Simulation summary

Compound, Symmetry, Theory, Volume [Å³ per atom], measured
K3O9U2Zr, No. 156, r²SCAN+U, 15.2, -
ZnMoN2, P63/mmc, DFT (r2SCAN), 9.8, -
CaO6SnTe, No. 149, DFT (r2SCAN), 13.4, -
N3ScZr2, No. 71, DFT (r2SCAN), 11.8, -
H2O6P2RbV, No. 36, r²SCAN+U, 13.2, -
FeSiP3O11, R-3c, r²SCAN+U, 12.3, volume = 12.10 Å³/atom (diffraction)
MnOSb, No. 129, r²SCAN+rVV10, 19.4, -
F2Fe2OS2Sr2, No. 139, DFT (r2SCAN), 16.2, "volume = 16.32 Å³/atom (293 K, diffraction)"
InCr4S8, F-43m, DFT (r2SCAN), 19.6, -
B2CaS4, No. 66, DFT (r2SCAN), 18.0, -
YScO3, Imma, DFT (r2SCAN), 12.5, -
W2MoSe6, P3m1, r²SCAN+rVV10, 21.3, -
AgS2Sc, No. 164, DFT (r2SCAN), 19.3, -
KLiMnO2, No. 12, r²SCAN+U, 13.4, -
H3NNaO3P, No. 173, DFT (r2SCAN), 9.5, -
Ag3TaTe4, No. 215, r²SCAN+rVV10, 32.0, -